[DD-r2SCANH with spin-orbit coupling] zircon-type lutetium vanadate: calculated band gap = 5.45 eV [lab value: band gap 3.76 eV (optical absorption)]
[DD-RSH-CAM with spin-orbit coupling] C5GeSi4 (P6_3mc, #186): calculated excess of the least direct gap over the band gap by DD-RSH-CAM = 1.92 eV